Computed values

DFT (r2SCAN) run on BaNPt in Cmcm finished: volume per atom = 23.1 Å3/atom
PBEsol with the coupling to phonons run on Cu2LiSi in Fm-3m finished: Sommerfeld coefficient = 2.66 mJ/(mol K²)
at 1064 nm, r²SCAN carried to HSE06's gap by Miller's rule run on CaMgO6Ti2 in R3, wavelength: 1064 finished: highest phase-matchable effective SHG coefficient at 1064 nm = 4.47 pm/V, squared phase-matched non-linear coefficient over refractive index cubed at 1064 nm = 2.09 pm²/V², Kurtz–Perry effective NLO coefficient dKP at a fundamental wavelength of 1064 nm = 8.67 pm/V, max. d_SHG (all polarizations parallel, λ = 1064 nm) = 16.00 pm/V
r²SCAN+rVV10 run on ordered PbBr0.5Cl1.5 in R3m finished: crystallographic density Dx = 5.67 g/cm³, energy relative to competing phases = 52 meV per atom, cohesive energy Ec = 3.26 eV per atom
DD-r²SCANH with spin-orbit coupling run on SrZrN2 in P4/nmm finished: calculated energy gap = 2.69 eV
DFT (r2SCAN) run on Sn2O3 in R3m finished: total magnetic moment per atom = 0.00 μB per atom
DFT (r2SCAN) run on YMgPd in P-62m finished: total magnetic moment per atom = 0.00 μB per atom
a learned potential, Reuss's bound at 300 K, on a structure that the potential relaxed and DFT didn't run on Zr5Sb3P in P63/mcm finished: MLFF Reuss bound on the bulk modulus at room temperature = 120.4 GPa
a calculation of effective masses (r²SCAN on HSE06's structure, without spin-orbit coupling) run on CaN2Sn in I-42d finished: smallest principal effective mass of holes = 0.60 m_e, highest hole effective mass in any crystal direction = 3.56 m_e, VB1–VB2 splitting at the VBM = 0.49 eV, minimum interband spacing to the next-higher band over near-edge electron states = 2.67 eV, smallest energy separation to the next band among states near the valence band maximum = 0.39 eV, mean m* of the heavier charge carrier (r²SCAN) = 1.35 m_e
r²SCAN+rVV10, from the optical spectrum run on LiAuSn in P63/mmc finished: plasma frequency of the conduction electrons = 6.55 eV
DFT (r2SCAN) run on AcSbSe in P4/nmm finished: crystallographic density Dx = 7.71 g/cm³, energy relative to competing phases = -93 meV per atom, cohesive energy Ec = 4.62 eV per atom, DOS at the Fermi level = 0.09 per eV per atom
r²SCAN+rVV10 run on F2HfK2S2 in Pbam finished: volume per atom = 21.5 Å3/atom
DFT (r2SCAN) run on CsKS6Ta2 in P1 finished: static dielectric constant = 13.4
an optimally tuned hybrid (PBE-based, with a spin-orbit correction) run on Aurivillius-phase strontium bismuth tantalate in Cmc2_1 finished: calculated energy difference ΔEg between the smallest direct and fundamental band gaps using the optimally tuned (OT) hybrid = 0.06 eV
r²SCAN+rVV10 run on Ag2KP in Fddd finished: total magnetic moment per atom = 0.00 μB per atom
r²SCAN+rVV10 run on AuK2LiS2 in Cccm finished: crystallographic density Dx = 3.87 g/cm³, energy relative to competing phases = 17 meV per atom, cohesive energy Ec = 3.37 eV per atom
r²SCAN's bands fitted to HSE06's (with spin-orbit coupling) run on Ag3KNa2Sb2 in R-3m, temperature: 600, bands: hse06, doping: 20 finished: signed HSE06+SOC energy gap of the underlying bands (negative = overlap) = 0.74 eV
DFT (r2SCAN) run on Sc2ReC2N in P63/mmc finished: volume per atom = 10.9 Å3/atom
r²SCAN+rVV10 run on K3SbS4 in Cmc21 finished: volume per atom = 28.4 Å3/atom [measured: volume = 29.12 Å³/atom (diffraction)]
DFT-PBEsol run on Ge4KY in R-3m finished: lowest principal resistivity ρ_min at room temperature (phonon scattering only) = 33.28 uOhm cm, ρ_max/ρ_min over crystal directions = 16.89, resistivity due to phonon scattering at 77 K, calculated with Ziman's formula = 7.90 uOhm cm, phonon-limited (1/ρ)(dρ/dT) at room temperature = 0.36 % per K, τ_Drude(300 K) = 16.2 fs, ħω_p (PBEsol) = 2.50 eV
r²SCAN+rVV10 run on CaI2 (calcium iodide) in C2/m finished: calculated smallest valence-to-conduction band separation at the same k-point = 3.85 eV
DFT (r2SCAN) run on HfMnN2 in I4_1/amd finished: ΔEf = -1.33 eV per atom
DFT (r2SCAN) run on F4GaHg in P2_1/c finished: ΔEf = -2.37 eV per atom
DFT (r2SCAN) run on Ba2CuH4In in Amm2 finished: ΔEf = -0.40 eV per atom
DFT (r2SCAN) run on Li3PS4 (lithium thiophosphate) in I-42m finished: volume per atom = 19.5 Å3/atom
DFT (r2SCAN) run on NaTe2Y in R-3m finished: highest hole effective mass in any crystal direction = 2.785 m_e, VB1–VB2 splitting at the VBM = 0.00 eV, n-type Nv*K* = 4.6
DFT (r2SCAN) run on C3Li2N6Th in P3_112 finished: volume per atom = 12.9 Å3/atom
r²SCAN+rVV10 run on RbScTe2 in R-3m finished: volume per atom = 33.6 Å3/atom
r²SCAN, of the electrons alone, at long wavelengths run on As4IKO6 in P6/mmm finished: birefringence magnitude = 0.382, refractive index n = 2.024
DFT (r2SCAN) run on HNaO4Rh2 in P-3m1 finished: maximum phonon frequency ω_max at the Gamma point (no NAC) = 1374 cm-1, frequency ω of the phonon with the highest infrared intensity = 1261 cm-1, IR intensity ratio I_max/ΣI = 66 %, IIR of the most intense line = 7089 km/mol per formula unit, total integrated infrared absorption intensity per unit volume = 135.64 km/mol per Å³
phonons alone in PBEsol, at 300 K run on Na2Pt in P6/mmm finished: electron MFP at room temperature = 23.8 nm
DFT (r2SCAN) run on BiO6Sr2Ta in C2/m finished: volume per atom = 14.8 Å3/atom